{"formula": "In4NPAs2", "sg": "P-42m", "xc": "PET-MAD-S 1.6 (machine-learned potential)", "energy of formation [eV per atom]": -0.20}
{"formula": "Zn2SrGe2", "sg": "C2/m", "xc": "vdW-DF-cx", "remark": "doubtful: it includes the strain energy of another functional's geometry", "energy of formation [eV per atom]": -0.42}
{"formula": "Ni4Pt4FeMn", "sg": "P2/m", "xc": "DFT-HSE06", "remark": "not the ground state", "calculated band gap [eV]": 0.00}
{"formula": "ordered BiSbS1.5Se1.5", "sg": "R3m", "xc": "r2SCAN+D3(BJ)", "lattice constant a [Å]": 4.016, "lattice constant c [Å]": 57.12, "density [g/cm³]": 6.212, "mean distance to the nearest neighbour [Å]": 2.781}
{"formula": "B1 sodium fluoride", "xc": "DFT-PBEsol", "volume [Å³ per atom]": 12.5, "experiment": "volume 12.44 Å³/atom (303 K, diffraction)"}
{"formula": "Ca2AsSb2", "sg": "Immm", "xc": "DFT-PBEsol", "bulk modulus [GPa]": 51}
{"formula": "Pb2Cd2S3Te", "sg": "Cm", "xc": "SCAN", "remark": "doubtful: it includes the strain energy of another functional's geometry", "energy of formation [eV per atom]": -0.53}
{"formula": "BN", "sg": "Fmm2", "case": "at 1 GPa", "xc": "PBE0", "calculated band gap [eV]": 5.27, "experiment": "BN (hexagonal, P63/mmc) at ambient pressure: band gap 6.4 eV (approximate)"}